Simulation summary

According to DFT (PBE), cubic Li$_{2}$PdAl in #216 has a DOS within ~0.2 eV of E$_{F}$ of 0.367 states/eV per atom and a Fermi velocity averaged over the Fermi surface of 8.464 10⁵ m/s.

At the DFT (PBEsol) level, Fe in I4/mmm (-0.5% biaxial strain in the (001) plane) shows a volume of 10.1 Å^3/atom. In experiments on unstrained Fe (Im-3m), the volume is 11.78 Å³/atom (diffraction).

At the DFT-LDA level, orthorhombic WCo$_{7}$ in #25 shows a DOS within ~0.2 eV of E$_{F}$ of 1.101 states/eV per atom, a DOS spin polarization near E$_{F}$ of -26.28 % and a largest local magnetic moment (spin contribution) of 1.621 Bohr magnetons.

According to DFT (PBEsol), tetragonal Tl$_{2}$FeGeTe$_{4}$ in #121 has an E$_{form}$ of -0.06 eV per atom.

According to DFT (PBEsol), cubic CsRbMnF$_{6}$ in #216 has an a of 8.691 angstrom, a crystallographic density D$_{x}$ of 3.919 g/cm³ and an average nearest-neighbour interatomic distance of 2.101 angstrom.

According to DFT-LDA, rhombohedral Al$_{2}$B$_{3}$P$_{5}$ in #160 (remark: doubtful: it includes the strain energy of another functional's geometry) has an E$_{form}$ of -0.28 eV per atom.

At the revPBE level, rhombohedral BiScAl$_{2}$O$_{6}$ in #146 (remark: doubtful: it includes the strain energy of another functional's geometry) shows an E$_{form}$ of -2.44 eV per atom.

At the MACE-MPA-0 (machine-learned potential) level, tetragonal Pd$_{3}$Ni$_{3}$Mg$_{2}$N$_{2}$ in #99 (remark: doubtful: it relaxed to a cell whose proportions differ from the given one's by over 8%) shows a min. optical phonon freq. at Γ (imag. as negative) of 28.43 cm-1.

According to r2SCAN meta-GGA, monoclinic K$_{2}$NaV$_{3}$O$_{9}$ in #6 has a largest local magnetic moment (spin contribution) of 0.000 Bohr magnetons.

According to MACE-MPA-0 (machine-learned potential), tetragonal Ge$_{3}$S$_{2}$Te in #139 has a volume of 22.8 Å^3/atom.

At the MACE-MPA-0 (machine-learned potential) level, tetragonal LaMn$_{4}$Al$_{8}$ in #139 shows a volume of 15.6 Å^3/atom.

According to PET-OMat-S (machine-learned potential), Mg3SSeTe in Imm2 has a volume of 27.9 Å^3/atom.

According to r2SCAN meta-GGA, PtPd2NiGe4 in Pm (-1.5% biaxial strain in the (001) plane) has a DOS within ~0.2 eV of E$_{F}$ of 0.308 states/eV per atom, an elastic strain energy of 4.762 meV per atom and a half-trace of the in-plane stress tensor (compression negative) of -3.347 GPa.

According to DFT (PBEsol), orthorhombic BaSrZrTiO$_{6}$ in #25 (uniaxial [001] strain of -0.8%) has a volume of 13.2 Å^3/atom.

According to DFT (PBE), Ti2CO in R-3m has a computed E$_{g}$ of 0.00 eV.

At the DFT (PBE) level, a 2D sheet of SnSb$_{2}$Te$_{4}$ (in-plane ε$_{xx}$ = ε$_{yy}$ = +1.2%) shows an average nearest-neighbour interatomic distance of 3.091 angstrom, a thickness excluding van der Waals radii of 11.01 angstrom, a shortest Sn–neighbor distance in the first coordination shell of 3.176 angstrom and a longest Sn bond length in the first coordination shell of 3.176 angstrom.

At the MACE-MPA-0+D3(BJ) (machine-learned potential) level, rhombohedral CaAl$_{2}$HfO$_{6}$ in #155 shows a volume of 9.9 Å^3/atom.

At the DFT (PBEsol) level, tetragonal Fe$_{3}$PtNi$_{4}$ in #123 (uniaxial [001] strain of +1%) shows an a of 5.040 angstrom, a c-axis length of 3.603 angstrom, a crystallographic density D$_{x}$ of 10.84 g/cm³, an average nearest-neighbour interatomic distance of 2.498 angstrom, a shortest Pt–neighbor distance in the first coordination shell of 2.520 angstrom and a longest Pt bond length in the first coordination shell of 2.555 angstrom.

According to DFT (PBEsol), In5P2As3 in R3m (+0.75% biaxial strain in the (11-20) plane) has a volume of 27.3 Å^3/atom.

According to EAM (force field), Co2PdPtNi2 in P3m1 (+1.6% uniaxial strain along [0001]) has a volume of 12.5 Å^3/atom.

At the DFT (PBE) level, monoclinic PtPdNi$_{2}$Si$_{4}$ in #6 (uniaxial [010] strain of -0.75%) shows a DOS within ~0.2 eV of E$_{F}$ of 0.275 states/eV per atom, an elastic strain energy of 0.295 meV per atom and a uniaxial tensile stress (negative in compression) of -0.865 GPa.

According to DFT (PBEsol), Mg4NAsCl2 in I-4m2 has a crystallographic density D$_{x}$ of 3.033 g/cm³, an average nearest-neighbour interatomic distance of 2.354 angstrom, an a of 4.969 angstrom, a c-axis length of 11.40 angstrom and an average distance from the As site to its 6 nearest neighbors of 2.615 angstrom.

According to DFT (PBEsol), tetragonal Ta$_{2}$N in #141 has a volume of 13.0 Å^3/atom.

According to DFT (PBEsol), NaNbS3 in R3c (remark: without LO-TO splitting) has a highest optical phonon frequency at Γ of 459 cm-1.

According to MACE-MPA-0 (machine-learned potential), orthorhombic Al$_{5}$N$_{2}$P$_{3}$ in #44 has an E$_{form}$ of -0.77 eV per atom.

According to r2SCAN meta-GGA, VTa2NbN4 in P3m1 has a volume of 12.4 Å^3/atom.

According to GFN1-xTB (tight binding), monoclinic GeSi$_{2}$N$_{4}$ in #11 (uniaxial [001] strain of +0.5%) has a computed lowest direct band-gap energy E$_{dir}$ of 3.843 eV.

At the PET-OMat-S (machine-learned potential) level, trigonal MgCd$_{5}$S$_{6}$ in #157 (uniaxial [0001] strain of +1%) shows an elastic strain energy of 0.466 meV per atom and a uniaxial tensile stress (negative in compression) of 0.609 GPa.

According to PET-OMat-S (machine-learned potential), nitratine (NaNO$_{3}$) in #167 (under 4 GPa) (remark: without LO-TO splitting) has a highest optical phonon frequency at Γ of 1403 cm-1. Experimentally, NaNO3 (R-3c) has a highest zone-centre phonon of 1384 cm⁻¹ (powder, film, micro-Raman).

At the DFT (PBE) level, orthorhombic MnNbS$_{4}$ in #38 (biaxially strained by +2.4% in the (100) plane) (remark: doubtful) shows a DOS within ~0.4 eV of E$_{F}$ of 0.439 states/eV per atom.

At the HSE06@PBE level, monoclinic YGaAl$_{2}$O$_{6}$ in #8 shows a computed lowest direct band-gap energy E$_{dir}$ of 5.128 eV.

At the MACE-MPA-0 (machine-learned potential) level, orthorhombic Ti$_{2}$Mo$_{2}$Ge$_{3}$Si$_{5}$ in #38 shows a Hill-averaged shear modulus G$_{H}$ of 120.5 GPa, a polycrystalline Young's modulus (Hill) of 288.1 GPa, a Voigt-Reuss-Hill Poisson ratio ν$_{VRH}$ of 0.195, a polycrystalline longitudinal sound velocity of 7.120 km/s, a transverse elastic wave velocity in the polycrystal of 4.383 km/s and a Debye temperature from elastic constants of 594.0 K.